tetragonal CuRh5Ni4 (space group P4/mmm); MACE-MPA-0 (machine-learned potential); elastic stiffness c44: 129.6 GPa; Poisson's ratio (Hill): 0.310; longitudinal wave speed cL in a polycrystal: 5.502 km/s; polycrystalline transverse sound velocity: 2.886 km/s; ΘD (elastic): 410.1 K
beta-InSe (space group P63/mmc), +2.25% shear strain between [11-20] and [1-100]; HSE06+D3; calculated direct band gap: 1.266 eV; E(ε) − E(0): 1.113 meV atom⁻¹; τ: 0.527 GPa [measured: InSe (P63/mmc): band gap 1.34 eV (as the energy of the lowest free exciton, at 17 K, by optical absorption, on a single crystal)]
Ni2IrPtCu2Al2 (space group P-4m2); DFT-LDA; D(E) averaged from about 0.2 eV below to about 0.2 eV above EF: 0.565 states/eV per atom
Y6CdIn5 (space group Cmmm); MACE-MPA-0 (machine-learned potential); lowest Γ-point phonon frequency excluding acoustic modes (imaginary reported as negative): 36.13 1/cm
rhombohedral HfPbS3 (space group R3c), (0001)-plane biaxial strain: -2.4%, cell clamped out of plane; DFT-LDA; hole conductivity effective mass (directional harmonic mean): 0.551 m₀
Mn3SeO8 (space group P2); DFT (r2SCAN) (remark: not the ground state); degree of spin polarisation around EF: 96.60 %; max. atomic spin moment ms: 2.923 Bohr magnetons
triclinic KPH (space group P1); GW (G0W0 from r2SCAN); calculated direct band gap: 3.768 eV
tetragonal TcBa2S4 (space group I4/mmm); hybrid DFT (HSE06); D(E) averaged from about 0.2 eV below to about 0.2 eV above EF: 0.217 states/eV per atom
monoclinic HgSn2Pb3Te6 (space group C2/m); hybrid DFT (HSE06); D(E) averaged from about 0.4 eV below to about 0.4 eV above EF: 0.179 states/eV per atom; modulus of rigidity (Hill average): 16.89 GPa; aggregate Young's modulus Y (VRH): 44.78 GPa; Poisson's ratio (Hill): 0.325; longitudinal wave speed cL in a polycrystal: 2.903 km/s; polycrystalline transverse sound velocity: 1.477 km/s
rhombohedral PbLa2CaO6 (space group R-3); hybrid DFT (HSE06); length of lattice vector a: 6.042 Å; lattice constant c: 14.69 Å; mass per unit volume: 6.662 g/cc; avg. NN distance rNN: 2.218 Å
In2GaSe2S (space group P3m1), +3.6% shear strain between [1-100] and [0001]; r2SCAN+D3(BJ); electron band mass: 0.14 m₀
tetragonal ZnIr2Cr (space group P4/mmm); DFT (PBEsol); ΘD (elastic): 409.3 K
tetragonal ordered Ta0.625Nb0.375 (space group P4/mmm); SOGGA; D(E) averaged from about 0.2 eV below to about 0.2 eV above EF: 1.412 states/eV per atom
TiAl2 (space group I41/amd), at 5 GPa; DFT (r2SCAN); V/N: 15 Å³/atom [measured: TiAl2 (Cmmm) at ambient pressure: volume 16.09 Å³/atom (diffraction)]
triclinic Sn6H16O4P2 (space group P-1), biaxial ε∥ = +0.75%, (100) plane; DFT (r2SCAN); electron band mass: 0.59 m₀
orthorhombic Zr3SiAs (space group Cmcm); PET-OMat-S (machine-learned potential); modulus of rigidity (Hill average): 38.73 GPa; aggregate Young's modulus Y (VRH): 103.9 GPa; Poisson's ratio (Hill): 0.341; longitudinal wave speed cL in a polycrystal: 5.198 km/s; polycrystalline transverse sound velocity: 2.554 km/s; ΘD (elastic): 309.1 K
Li7Cu (space group Cmmm), +4.5% shear strain between [010] and [100]; OFR2; D(E) averaged from about 0.2 eV below to about 0.2 eV above EF: 0.378 states/eV per atom
chalcopyrite ZnSiAs2 (space group I-42d), +1.2% strain applied along the [001] axis; DFT (PBEsol); hole conductivity effective mass (directional harmonic mean): 0.170 m₀; E(ε) − E(0): 0.716 meV atom⁻¹; uniaxial stress σ (positive in tension): 0.942 GPa
Ta16AlGa (space group C2/m), at 2.5 GPa; MACE-MPA-0 (machine-learned potential); V/N: 18 Å³/atom
tetragonal Zn4Pd3CoSr2 (space group P-4m2); DFT (PBEsol); calculated electronic band gap: 0.0 eV
trigonal NbHfS4 (space group P-3m1); DFT-LDA; D(E) averaged from about 0.4 eV below to about 0.4 eV above EF: 0.366 states/eV per atom
antiperovskite SnBa3O, (001)-plane biaxial strain: +3%, cell clamped out of plane; r2SCANh+SOC; calculated electronic band gap: 0.3 eV
Cs2LiYI6 (space group Fm-3m), +2% uniaxial strain along [110]; MS-PBEl (remark: doubtful); hole conductivity effective mass (directional harmonic mean): 1.108 m₀
tetragonal ZnMnZr2 (space group P4/mmm), under 7.5 GPa pressure; mBEEF; V/N: 16 Å³/atom